Computed values

compound	space group	case	measured	functional	result
HfZrZn	P63/mmc	-	-	DFT (PBEsol)	formation energy -0.10 eV atom⁻¹
rock-salt hafnium nitride	-	-	volume 11.53 Å³/atom (diffraction)	CHGNet 0.3.0 (machine-learned potential)	mean atomic volume 11.6 Å³ per atom
tetragonal CoRu₂Mo	P4/mmm	constrained to the TaRu₂Co lattice	-	DFT (r2SCAN)	electronic DOS in a window of about ±0.2 eV centered on the Fermi energy 0.796 states/eV per atom; average Fermi velocity 4.345 10⁵ m/s; near-E_F spin polarization -23.97 %; maximum atom-resolved spin moment 1.022 Bohr magnetons; free-carrier plasma energy averaged over all directions 6.114 eV; in-plane Drude plasma frequency 6.028 eV
tetragonal Pb₃S₂Se	I4/mmm	at 4 GPa	-	SCAN+rVV10	mean atomic volume 25.5 Å³ per atom